Computed values

## AgMg₂Ca₃ (space group #123), Zn substitutional on Mg (Zn_{Mg}), substitution level 1/8
DFT (r2SCAN) results
lattice constant a: 3.771 Å
lattice constant c: 12.00 Å
mean distance from the doped site to its 14 nearest neighbours: 3.543 Å
change in volume per atom: -2.240 %

## CuZrGe (space group #129)
DFT (r2SCAN) results
lattice constant a: 3.812 Å
lattice constant c: 6.720 Å

## Ru₄Zr₅Hf (space group #123), Pt substitutional on Ru (Pt_{Ru}) (site 1 of 2), dopant: Pt, 25%
DFT (r2SCAN) results
lattice constant a: 3.277 Å
lattice constant c: 17.32 Å
mean distance from the doped site to its 8 nearest neighbours: 2.875 Å
change in volume per atom: 1.499 %

## CaMgY2, (110) film, about 8 Å thick (on the ordered crystal's own axes)
DFT (PBEsol) results
lattice constant a: 5.282 Å
lattice constant b: 8.885 Å
mean distance to the nearest neighbour: 3.269 Å
height between the outermost atoms: 5.543 Å

## silver(I) carbonate (Ag₂CO₃) (space group #11)
DFT (r2SCAN) results
lattice constant a: 3.180 Å
lattice constant b: 9.643 Å
lattice constant c: 4.903 Å
measured: a = 4.852, b = 9.549, c = 3.254 Å (295 K, synchrotron X-ray powder diffraction, on the paper's own axes)

## strontium dialuminate (SrAl₄O₇) (space group #15), Au substitutional on Al (Au_{Al}) (site 1 of 2), substitution level 1/8
hybrid DFT (HSE06) results
lattice constant a: 13.40 Å
lattice constant b: 9.151 Å
lattice constant c: 5.523 Å
mean distance from the doped site to its 4 nearest neighbours: 2.023 Å
change in volume per atom: 1.661 %

## In₂AgNi₂ (space group #156)
DFT (r2SCAN) results
lattice constant a: 4.304 Å
lattice constant c: 5.277 Å
density: 8.922 g/cm³
mean distance to the nearest neighbour: 2.578 Å
shortest distance between two atoms: 2.529 Å

## TiIn₃Sc₃Se₈ (space group #166), P substitutional on Se (P_{Se}) (next to 2 Sc and 1 Ti), dopant: P, 12.5%
DFT (r2SCAN) results
lattice constant a: 7.701 Å
lattice constant c: 21.77 Å
mean distance from the doped site to its 3 nearest neighbours: 2.614 Å
change in volume per atom: -4.150 %

## Hf6NbC7 (space group R-3m)
DFT (r2SCAN) results
lattice constant a: 3.264 Å
lattice constant c: 55.98 Å

## zinc-blende ZnTe, Zr substitutional on Zn (Zr_{Zn}), substitution level 1/16
hybrid DFT (HSE06) results
lattice constant a: 6.184 Å
mean distance from the doped site to its 4 nearest neighbours: 2.850 Å
change in volume per atom: 1.899 %

## NbW3 (space group P42/mmc), Sn substituting for Nb, 1 in 8
DFT (r2SCAN) results
lattice constant a: 5.114 Å
lattice constant c: 5.091 Å
mean distance from the doped site to its 14 nearest neighbours: 2.987 Å
change in volume per atom: 0.379 %

## RhKSe₂ (space group #160), Mn substitutional on Rh (Mn_{Rh}), dopant: Mn, 25%
DFT (r2SCAN) results
lattice constant a: 3.840 Å
lattice constant c: 21.96 Å
mean distance from the doped site to its 6 nearest neighbours: 2.626 Å
change in volume per atom: 1.584 %

## Zr₃As₂, (001)-oriented slab, ~10 Å thick
DFT (PBEsol) results
lattice constant a: 3.718 Å
lattice constant b: 10.48 Å
mean distance to the nearest neighbour: 2.693 Å
height between the outermost atoms: 8.833 Å

## GaV₄Ge (space group #123), Sn substitutional on Ge (Sn_{Ge}), substitution level 1/4
DFT (r2SCAN) results
lattice constant a: 3.168 Å
lattice constant c: 8.287 Å
mean distance from the doped site to its 10 nearest neighbours: 2.710 Å
change in volume per atom: 2.103 %

## kesterite CZGS, Au substitutional on Ge (Au_{Ge}), substitution level 1/5
DFT (r2SCAN) results
lattice constant a: 5.317 Å
lattice constant c: 10.56 Å
mean distance from the doped site to its 4 nearest neighbours: 2.421 Å
change in volume per atom: 0.759 %

## scheelite-type strontium molybdate, Co substitutional on Mo (Co_{Mo}), dopant: Co, 12.5%
DFT (r2SCAN) results
lattice constant a: 5.394 Å
lattice constant c: 12.01 Å
change in volume per atom: -0.445 %